Calculated properties

Na4IrO4(0 0 1) [I4/m] (9.5 Å film) was studied in r2SCAN (remark: doubtful), where its largest on-site spin moment equals 1.739 μ_B.
Within HSE06, CuMnSb [I-4m2] is found to have a largest on-site spin moment of 4.287 μ_B. In the lab, CuMnSb (cubic, F-43m) shows an ordered moment of 3.9 μB (for Mn, 4.2 K).
Within WC, iron orthotantalate [P2_1/c] is found to have a largest on-site spin moment of 3.896 μ_B. Experiment gives FeTaO4 (P42/mnm) an ordered moment of 2.96 μB (for Fe, 77 K).
Within MS2, MnZrO3 [R3c] (remark: not the ground state) is found to have a largest on-site spin moment of 4.383 μ_B.
A (0001) surface slab of gadolinium(III) oxide (about 12 Å thick) was studied in WC, where its largest on-site spin moment equals 6.882 μ_B.
Within PBEsol, a freestanding sheet of chromium sulfur bromide is found to have a largest on-site spin moment of 2.920 μ_B.
ScBi2FeO6 [R3] was studied in HSE06 (remark: not the ground state), where its largest on-site spin moment equals 4.194 μ_B.
Within HSE06, MoTaV2O8 [Cm] is found to have a largest on-site spin moment of 1.485 μ_B.
O3-potassium chromium disulfide(11-20) (3.6 Å film) was studied in PBEsol, where its largest on-site spin moment equals 2.549 μ_B.
Na4CuPdF8 [P-1] was studied in LDA, where its largest on-site spin moment equals 0.686 μ_B.
Within PBEsol, CrCdSTe(11-20) [P3m1] (5.7 Å film) is found to have a largest on-site spin moment of 3.158 μ_B.
Within LDA+U, nickel monoxide [R-3m] is found to have a largest on-site spin moment of 1.687 μ_B. Experimentally, it has an ordered moment of 2 μB (rhombohedral, for Ni, neutron diffraction).
TiTaO4(1 1 0) [I4_1md] (9.5 Å film) was studied in r2SCAN, where its largest on-site spin moment equals 0.677 μ_B.
Within r²SCAN+rVV10, V(C)[0] (site 2 of 2) in graphite (carbon) [P6_3/mmc] (48-atom cell) is found to have a largest on-site spin moment of 0.370 μ_B.
AuBe5-type ZrNi5 was studied in r2SCAN, where its largest on-site spin moment equals 0.670 μ_B.
rock-salt MnO [Fm-3m] was studied in PBE+U (remark: not the ground state), where its largest on-site spin moment equals 4.512 μ_B. Experimentally, it has an ordered moment of 5 μB (for Mn, neutron diffraction).
Within HSE03, a freestanding sheet of V2F3Br3 is found to have a largest on-site spin moment of 1.590 μ_B.
manganese(IV) oxide [P4_2nm] was studied in RPBE+U, where its largest on-site spin moment equals 2.929 μ_B. Experiment gives MnO2 (rutile, P42/mnm) an ordered moment of 2.34 μB (for Mn, neutron scattering).
Within rev-vdW-DF2, a freestanding sheet of pyrochroite H2MnO2 [P-3m1] (3 layers) (remark: not the ground state) is found to have a largest on-site spin moment of 4.500 μ_B.
A substitutional vanadium impurity at the zirconium site in Ba2HfZrO6 [Fm-3m] (25% V) was studied in PBE (remark: doubtful), where its largest on-site spin moment equals 0.933 μ_B.
Within HSE06+D3(BJ), Sn(In) in a sheet of indium(II) selenide (1 in 24) is found to have a largest on-site spin moment of 0.119 μ_B.
Within PBEsol, the (001) surface of GdScO3 [Pnma] (10.9 Å film) is found to have a largest on-site spin moment of 6.796 μ_B.
CrFeO3 [R-3] was studied in PBE, where its largest on-site spin moment equals 3.763 μ_B.
rock salt gadolinium monosulfide(1 1 0) (7.8 Å film) was studied in r2SCAN (remark: not the ground state), where its largest on-site spin moment equals 7.090 μ_B.